Benchmark for LaCo9Si4 (I4/mcm)

Lattice constant a
- lab: 7.833 Å (tetragonal LaFe9Si4-type, single crystal, 300 K, single-crystal X-ray diffraction)
- calculated, DFT (PBE): 7.758 Å

Band gap
- lab: 0 eV (a metal, no gap)
- calculated, DFT (r2SCAN): 0.00 eV
- calculated, DFT (PBEsol): 0.00 eV

Lattice constant c
- lab: 11.566 Å (tetragonal LaFe9Si4-type, single crystal, 300 K, single-crystal X-ray diffraction)
- calculated, DFT (PBE): 11.51 Å